Crystal  Space group  Case  Functional  Remark  Result  observed
tetragonal LaCo₂P₂  P4/nmm, No. 129  -  r²SCAN+rVV10  -  density of states within about 0.2 eV of the Fermi level 0.509 states/eV per atom; spin polarisation near the Fermi level -4.78 %; largest spin moment on one atom 0.949 μB  LaCo2P2 (tetragonal ThCr2Si2-type, I4/mmm): ordered moment 0.44 μB (for Co, neutron powder diffraction)
tetragonal TiPt₂Cu  P4/mmm, No. 123  (110)-oriented surface, 4.6 Å slab  r2SCAN meta-GGA  -  density of states within about 0.2 eV of the Fermi level 0.384 states/eV per atom  -
Hf2Pd2Au  -  (001) film, about 10 Å thick (on the ordered crystal's own axes), with Ni for the outermost Au  HSE06 hybrid DFT  -  density of states within about 0.2 eV of the Fermi level 0.428 states/eV per atom  -
SrMgPdSi2  I-4m2  -  mBEEF  -  density of states within about 0.2 eV of the Fermi level 0.293 states/eV per atom  -
orthorhombic NbNiTe₅  Cmcm, No. 63  nanosheet, layer count 2  r2SCAN meta-GGA  doubtful  density of states within about 0.2 eV of the Fermi level 0.248 states/eV per atom  -
monoclinic SrCaAg  C2/m, No. 12  -  r²SCAN+D3(BJ)  -  density of states within about 0.2 eV of the Fermi level 0.708 states/eV per atom  -
trigonal Ta₄W₅  P3̄m1, No. 164  (101̄0)-oriented surface, 3.9 Å slab  DFT (PBEsol)  doubtful  density of states within about 0.2 eV of the Fermi level 1.195 states/eV per atom  -
HfZr₂C₃  -  slab model of the (101̄0) surface, slab thickness ca. 11 Å, Miller indices {211} in the underlying cubic lattice, Si substitution at the outermost C positions  HSE06 hybrid DFT  -  density of states within about 0.2 eV of the Fermi level 0.254 states/eV per atom  -
MgY6Ru5  Immm  (001) surface, 14.4 Å film  HSE06 hybrid DFT  -  density of states within about 0.2 eV of the Fermi level 0.562 states/eV per atom  -
Rh2Pt5  C2/m  (001) surface, 6.1 Å film  DFT (PBEsol)  -  density of states within about 0.2 eV of the Fermi level 1.837 states/eV per atom  -
monoclinic Pd₃AsSe  C2/m, No. 12  (001)-oriented surface, 6.4 Å slab  DFT (PBEsol)  -  density of states within about 0.2 eV of the Fermi level 0.634 states/eV per atom  -
Sc3Zn7Ga2  C2/m  (100) surface, 8.5 Å film  HSE06 hybrid DFT  -  density of states within about 0.2 eV of the Fermi level 0.427 states/eV per atom  -
tetragonal Mn₂FeAl₃  P4/mmm, No. 123  (101)-oriented surface, 5.4 Å slab  PBEsol+SOC  -  density of states within about 0.2 eV of the Fermi level 0.728 states/eV per atom; largest spin moment on one atom 3.383 μB; largest orbital moment on one atom, in size 0.048 μB  -
rhombohedral TaMo₆  R3̄, No. 148  (112̄0)-oriented surface, 11.8 Å slab  HSE06 hybrid DFT  -  density of states within about 0.2 eV of the Fermi level 0.564 states/eV per atom  -
tetragonal Y₃Pd₂Al  P4/mmm, No. 123  (101)-oriented surface, 9.9 Å slab  DFT (PBEsol)  -  density of states within about 0.2 eV of the Fermi level 0.581 states/eV per atom  -
tetragonal BaAg₃In  I4mm, No. 107  -  HSE06 hybrid DFT  -  density of states within about 0.2 eV of the Fermi level 0.381 states/eV per atom  -
cubic PdIn  P2₁3, No. 198  (001)-oriented surface, 10.4 Å slab  r²SCAN+D3(BJ)-ATM  doubtful  density of states within about 0.2 eV of the Fermi level 0.323 states/eV per atom  -
monoclinic Hf₂Ta₃  C2/m, No. 12  -  LDA (VWN)  -  density of states within about 0.2 eV of the Fermi level 1.252 states/eV per atom  -
tetragonal Nb₂Fe  I4/mcm, No. 140  -  r2SCAN meta-GGA  -  density of states within about 0.2 eV of the Fermi level 0.953 states/eV per atom  -
tetragonal Y₂NiAl₄Si₂  I4/mmm, No. 139  (001)-oriented surface, 9.5 Å slab  HSE06 hybrid DFT  -  density of states within about 0.2 eV of the Fermi level 0.538 states/eV per atom  -
IrB  Cmcm  (100) surface, 10.1 Å film  r²SCAN+SOC  -  density of states within about 0.2 eV of the Fermi level 0.275 states/eV per atom  -
cubic TiV₂Mo  Fm3̄m, No. 225  (110)-oriented surface, 6.5 Å slab  HSE06 hybrid DFT  -  density of states within about 0.2 eV of the Fermi level 1.004 states/eV per atom  -
cubic V₃Ru  Fm3̄m, No. 225  (110)-oriented surface, 6.3 Å slab  r²SCAN+SOC  -  density of states within about 0.2 eV of the Fermi level 1.185 states/eV per atom  -
hexagonal SrAs  P6̄m2, No. 187  (112̄0)-oriented surface, 14.4 Å slab  optB88-vdW  doubtful  density of states within about 0.2 eV of the Fermi level 0.222 states/eV per atom  -
NiBiO4  I41md  (110) surface, 7.1 Å film  WC  -  density of states within about 0.2 eV of the Fermi level 0.384 states/eV per atom; spin polarisation near the Fermi level -49.43 %; largest spin moment on one atom 0.680 μB  -
Ti₂W₃  -  slab model of the (0001) surface, thickness ≈ 9 Å, indexed as {111} in the underlying cubic cell  r2SCAN meta-GGA  -  density of states within about 0.2 eV of the Fermi level 1.224 states/eV per atom  -
ZrTaCSn  P-3m1  (11-20) surface, 8.2 Å film  HSE06 hybrid DFT  -  density of states within about 0.2 eV of the Fermi level 0.348 states/eV per atom  -
Rh₅Ge₃  -  slab model of the (100) surface, approximately 14 Å thick, with Pd on the outermost Rh sites  r2SCAN meta-GGA  -  density of states within about 0.2 eV of the Fermi level 0.535 states/eV per atom  -
IrRh2In3  -  (010) film, about 13 Å thick ({110} on the underlying cubic axes), with Tl for the outermost In  DFT (PBEsol)  -  density of states within about 0.2 eV of the Fermi level 0.524 states/eV per atom  -
Zr2Ag3  P4/nmm  (100) surface, 5.2 Å film  r2SCAN meta-GGA  -  density of states within about 0.2 eV of the Fermi level 0.870 states/eV per atom  -
ZrCl  P-3m1  sheet, 2 layers  HSE03  -  density of states within about 0.2 eV of the Fermi level 0.510 states/eV per atom  -
tetragonal Sc₄ZrPd₅  P4/mmm, No. 123  (110)-oriented surface, 9.1 Å slab  BLYP  -  density of states within about 0.2 eV of the Fermi level 0.795 states/eV per atom  -